Simulation summary

r2SCAN+U run on Cu3Fe4CmO12 (Im-3) finished: Vzz at the Cm site = 0.00 ×10²¹ V/m², electric field gradient (EFG) Vzz at oxygen nuclei = 8.21 ×10²¹ V/m², (Vxx − Vyy)/Vzz at the O site = 0.99, unsigned quadrupole coupling constant (QCC) of O = 5.08 MHz, highest zero-field quadrupole resonance frequency of the O nuclei = 1.35 MHz
r2SCAN run on monoclinic Al2Te2O7 (C2/c) finished: electron density-of-states effective mass = 1.7 m0, effective conduction band density of states (300 K) = 5.3e+19 cm⁻³, energy offset of the second conduction band from the first = 0.40 eV, hole effective mass = 1.2 m0, hole DOS effective mass = 5.7 m0, NV (300 K) = 3.4e+20 cm⁻³
r2SCAN+rVV10 run on hexagonal intermetallic Ba2PdAuBi2 (P-6m2) finished: absorptive part ε2 of the interband dielectric function averaged from 800 to 2500 nm = 11
r2SCAN+U run on monoclinic CrCaSi2O6 (C2/c) (remark: elastically unstable) finished: elastic stiffness constant C46 = 20.1 GPa
r2SCAN run on triclinic terbium gold fluoride (Tb2Au5F21) (P-1) finished: minimum gold–fluorine bond distance d_min = 1.90 angstrom, minimum terbium–fluorine bond distance d_min = 2.15 angstrom
r2SCAN run on orthorhombic W2O11P2 (Pnma) finished: elastic stiffness constant C11 = 71.5 GPa, elastic stiffness constant C12 = 11.9 GPa, elastic stiffness constant C13 = 4.0 GPa, elastic stiffness constant C22 = 284 GPa, elastic stiffness constant C23 = 24.5 GPa, elastic stiffness constant C33 = 81.7 GPa
r2SCAN+U run on tetragonal chromium hafnium titanium oxide (CrHfTiO6) (P42nm) finished: calculated minimum direct band gap = 0.50 eV, calculated energy gap including spin-orbit interaction = 0.46 eV
r2SCAN run on monoclinic Sc6AsSe3S2 (C2/m) finished: number of electrons in occupied 4p states per Se atom = 4.8, occupied Se 4p band center relative to the Fermi level = -4.83 eV, number of electrons in occupied 3p states per S atom = 4.7, occupied S 3p band center relative to the Fermi level = -5.79 eV
r2SCAN+U run on orthorhombic CaV2O9P2 (Pnma) finished: B/G ratio = 1.93, compressional wave velocity = 7.01 km/s, vt = 3.88 km/s, average acoustic velocity = 4.32 km/s, Debye temperature = 562 K, κL,min = 1.6 W m-1 K-1
r2SCAN run on BaCu4P2 (R-3m) finished: formation energy = -0.44 eV per atom
r2SCAN run on orthorhombic silver chromium oxide (Ag2CrO4) (Fddd) finished: electric field gradient (EFG) Vzz at silver nuclei = 9.85 ×10²¹ V/m², (Vxx − Vyy)/Vzz at the Ag site = 0.79, electric field gradient (EFG) Vzz at chromium nuclei = 0.49 ×10²¹ V/m², (Vxx − Vyy)/Vzz at the Cr site = 0.66, unsigned quadrupole coupling constant (QCC) of Cr = 1.79 MHz, highest zero-field quadrupole resonance frequency of the Cr nuclei = 0.956 MHz; vs lab value: Ag2CrO4 (Pnma): field gradient asymmetry = 0.28 (for Cr, at 295 K, by nuclear magnetic resonance), quadrupole coupling = 4.1 MHz (for Cr, for ⁵³Cr, at 295 K, by nuclear magnetic resonance)
r2SCAN+rVV10 shifted to the HSE06 gap run on Li2NpSnCl8 (P-1) finished: RI at 589 nm (vibration direction 29° from b) = 1.85, refractive index n at 31° from [100] (λ = 589 nm) = 1.96, refractive index (589 nm, 6° from c) = 2.05